First-principles data

We ran WC on O2 Si1 (I4/mmm) and found that its calculated minimum direct band gap is 6.664 eV. As measured, O2 Si1 (P42/mnm) has an optical gap of 8.75 eV (single crystal, 290 K, optical absorption threshold).

When V2GaN (P63/mmc) (-2% uniaxial strain along [0001]) is calculated with r2SCAN+rVV10, the D(E) averaged from about 0.2 eV below to about 0.2 eV above E$_F$ is 0.691 states/eV per atom.

We ran LDA on Cu1 O2 Sn1 (P4mm) and found that its D(E) averaged from about 0.2 eV below to about 0.2 eV above E$_F$ is 0.458 states/eV per atom and its average Fermi velocity is 3.146 10⁵ m/s.

We ran LDA on O3 Sn2 Zn1 (P4/nmm) (at a pressure of 0.5 GPa) and found that its atomic volume is 16.3 Å^3/atom.

When Cd1 Ga2 O6 Sn1 (P-6m2) is calculated with SCAN (remark: doubtful: it includes the strain energy of another functional's geometry), the formation energy is -1.36 eV per atom.

We ran PBE+D3(BJ) on Au1 Bi1 H4 (Cmmm) and found that its largest Bi–ligand distance in the first coordination shell is 2.173 angstrom.

When Cu1 Ga1 In1 O4 (R3m) is calculated with PBE, the formation energy is -1.32 eV per atom.

When Al1 In1 P2 (P-4m2) (biaxially strained by +2% in the (001) plane) is calculated with PET-OMAD-S (machine-learned potential), the atomic volume is 23.2 Å^3/atom.

When LiNbO3-type MnSnO$_3$ is calculated with PBEsol, the atomic volume is 11.7 Å^3/atom. As measured, MnSnO3 (R-3) has a volume of 12.02 Å³/atom (diffraction).

When Pb2SnTiO6 (Pmm2) is calculated with PBEsol+U, the hole effective mass (harmonic mean over directions) is 0.573 m_e.

We ran PET-OMat-S (machine-learned potential) on Ge1 Ni2 Pt2 Si3 (Pm) and found that its lowest q = 0 optical phonon frequency ν$_{opt}$ (minus sign if imaginary) is 82.78 1/cm.

When Ge (Ia-3) (-2% biaxial strain in the (111) plane) is calculated with Tersoff (force field), the atomic volume is 20.5 Å^3/atom. In experiments on unstrained Ge (Fd-3m), the volume is 22.64 Å³/atom (298 K, diffraction).

We ran SCAN on B1 NaH (biaxially strained by +0.5% in the (001) plane) and found that its atomic volume is 13.7 Å^3/atom. Experimentally, unstrained NaH (Fm-3m) has a volume of 14.53 Å³/atom (diffraction).

When B1 Ga1 P2 (P3m1) is calculated with MS2, the electron effective mass is 0.31 m_e.

We ran PBEsol on a sheet of Cd1 I2 and found that its lowest q = 0 optical phonon frequency ν$_{opt}$ (minus sign if imaginary) is 29.77 1/cm.

We ran HSE06 on Cd3 Pb1 Te4 (Amm2) and found that its calculated energy band gap is 0.61 eV.

When Fe1 O6 Ru1 Ti2 (R3) (at a pressure of 1.5 GPa) is calculated with PBEsol, the atomic volume is 9.5 Å^3/atom.

When Ge2 Li7 (Cmmm) is calculated with rev-vdW-DF2, the formation energy is -0.31 eV per atom.

We ran LDA on Cd1 S1 Se1 Zn1 (Pmm2) and found that its calculated energy band gap is 0.88 eV. Experiment gives Cd0.5Zn0.5S0.5Se0.5 (wurtzite, P63mc) a band gap of 2.43 eV (film, 300 K, optical transmission).

When Cd1 Mg3 Se6 Zn2 (P3m1) (sheared by +2.25% between the [1-100] and [0001] axes) is calculated with PBE, the calculated energy band gap is 1.21 eV.

We ran PBEsol on β-LiPb (Pm-3m) and found that its density ρ is 8.230 g cm⁻³ and its avg. NN distance r$_{NN}$ is 3.039 angstrom.

When Cs4MnAs2Cl12 (R-3m) (+1.5% uniaxial strain along [1-100], other dimensions held) is calculated with PBE, the magnetization M is 0.26 μB/atom.

When Cu1 La1 O1 S1 (P4/nmm) (biaxially strained by +0.5% in the (110) plane) is calculated with PBE, the hole effective mass (harmonic mean over directions) is 0.883 m_e, the strain-induced change in total energy is 0.286 meV atom⁻¹ and the half-trace of the in-plane stress tensor (compression negative) is 0.666 GPa.

We ran GW (G₀W₀@PBE) on B1 BaSe (+2.4% (001) biaxial strain, out-of-plane dimension fixed) and found that its calculated energy band gap is 3.26 eV. Experimentally, unstrained BaSe (Fm-3m) has a band gap of 3.7 eV.

We ran PBEsol on Cd1 Mg1 S2 (P3m1) (-2% uniaxial deformation along [11-20]) and found that its mean lateral strain ε$_{lat}$ is 0.712 %.

When Ru1 Si2 (Fm-3m) (constrained to the CoSi$_2$ lattice) is calculated with PBE, the D(E) averaged from about 0.2 eV below to about 0.2 eV above E$_F$ is 0.611 states/eV per atom, the elastic tensor component C$_{11}$ is 310.4 GPa, the elastic tensor component C$_{12}$ is 351.0 GPa and the elastic tensor component C$_{44}$ is -42.97 GPa.

We ran PBE on Ga1 In1 O3 (Cm) (sheared by +0.75% between the [010] and [100] axes) and found that its electron effective mass is 0.16 m_e.

When Ga7AlSb8 (Pmm2) (-1.6% biaxial strain in the (001) plane) is calculated with PET-MAD-S 1.6 (machine-learned potential), the atomic volume is 28.5 Å^3/atom.

When BaZrSi3O9 (P-6c2) (on the lattice of BaTiSi3O9) is calculated with HSEsol, the calculated energy band gap is 6.54 eV.

We ran rev-vdW-DF2 on Au1 H4 In1 (Cmmm) and found that its atomic volume is 12.8 Å^3/atom.

When Cu1 Ga1 Si1 (P4/nmm) (biaxially strained by -1.5% in the (001) plane) is calculated with PET-MAD-S 1.6 (machine-learned potential), the atomic volume is 15.5 Å^3/atom.

When In2 N6 Sc1 Y3 (Pmmm) (biaxially strained by +3% in the (001) plane) is calculated with PBEsol (remark: doubtful: the gap is so narrow that the bands may be crossed or inverted), the calculated energy band gap is 0.13 eV.